IrS₄Sn in #12, isolated sheet, 4L by HSE06+D3(BJ) => calculated Eg 0.00 eV
BrI₂Pt in #15 by B1WC => calculated Eg 1.08 eV
Pb₂S₃Sn in #44 by DFT (PBEsol) => calculated Eg 0.00 eV
GaPt₂Sc₂ in #71, (100) surface, 6.3-Å-thick slab by HISS+SOC => calculated Eg 0.00 eV
PSe₃Sn₄ in #139, (100) surface, 11.6-Å-thick slab by hybrid DFT (HSE06) => calculated Eg 0.00 eV
Au₃RbSi in #160 by DFT (r2SCAN) => calculated Eg 0.16 eV
vacancy-ordered double perovskite cesium hexabromotellurate(IV), (111) surface, 12.6-Å-thick slab by hybrid DFT (HSE06) => calculated Eg 2.94 eV [experiment: bulk Cs2TeBr6 (Fm-3m): optical gap = 2.68 eV (powder, UV-visible absorption)]
FeNb₂NiSn₂ in #122 by GW (G0W0@HSE06) => calculated Eg 0.32 eV
AlCoLiTa in #216 by revM11 (remark: doubtful: the step to a band edge, which was taken from another method's bands, may not hold here) => calculated Eg 5.92 eV
ilmenite-type zinc metasilicate in #148, (112̄0) surface, 4.8-Å-thick slab by DFT (r2SCAN) => calculated Eg 3.42 eV
AuBi₆Pd in #148, (112̄0) surface, 10.5-Å-thick slab by hybrid DFT (HSE06) => calculated Eg 0.00 eV
Ca2Rh2Fe2As3P in C2 by DFT (r2SCAN) (remark: doubtful: it relaxed to a cell whose proportions differ from the given one's by over 8%) => calculated Eg 0.00 eV
Au₃KSn₃ in #59, (100) surface, 4.7-Å-thick slab by HSE12s (remark: doubtful: the gap is so narrow that the bands may be crossed or inverted) => calculated Eg 0.10 eV
CeLi₃Sb₂ in #164, (101̄0) surface, 3.9-Å-thick slab by hybrid DFT (HSE06) => calculated Eg 0.00 eV
Cs₂Pb₂Se₄Sr in #12 by DFT (PBEsol) => calculated Eg 1.09 eV
AlCuNiTi, (110) thin film, thickness t ≈ 8 Å by DFT (PBEsol) => calculated Eg 0.00 eV
Al₂FeRu in #225, (110) surface, 4.1-Å-thick slab by DFT (PBEsol) => calculated Eg 0.00 eV
CsKLiSb in #11 by AM05 => calculated Eg 1.02 eV
Ba₆PdSr₂ in #225 by optB88-vdW => calculated Eg 0.00 eV
Ti5WGe2Si2 in Cmmm by HISS => calculated Eg 0.00 eV
BaInP in #129, (100) surface, 11.3-Å-thick slab by hybrid DFT (HSE06) => calculated Eg 0.00 eV
GeNi₅ in #65, (100) surface, 5.3-Å-thick slab by DFT (r2SCAN) => calculated Eg 0.00 eV
3R-tungsten(IV) sulfide in #160 by evGW0@r2SCAN => calculated Eg 1.48 eV [experiment: optical gap = 2.07 eV (3R)]
CoNiCu3Al5 in P4mm, (110) surface, 6.2 Å film by hybrid DFT (HSE06) => calculated Eg 0.00 eV
LaRhSn₂ in #63, (100) surface, 9.0-Å-thick slab by hybrid DFT (HSE06) => calculated Eg 0.00 eV
Cu₄Sn₂Sr in #140, (101) surface, 11.2-Å-thick slab by hybrid DFT (HSE06) => calculated Eg 0.00 eV
Cu₂LaNi in #2, (001) surface, 12.0-Å-thick slab by HSE12s => calculated Eg 0.00 eV
TiCo2P2 in P-3m1 by DFT (LDA) => calculated Eg 0.00 eV
AgAu₂Mn in #119, (100) surface, 8.0-Å-thick slab by PBEsol+DMFT => calculated Eg 0.00 eV
CdHgTe₄Zn₂ in #8, (010) surface, 4.4-Å-thick slab by hybrid DFT (HSE06) => calculated Eg 3.00 eV
ordered Ba₁.₅Sr₁.₅Mg in #71 by hybrid DFT (HSE06) => calculated Eg 0.00 eV
AgAsO₃ in #148 by TASK => calculated Eg 1.48 eV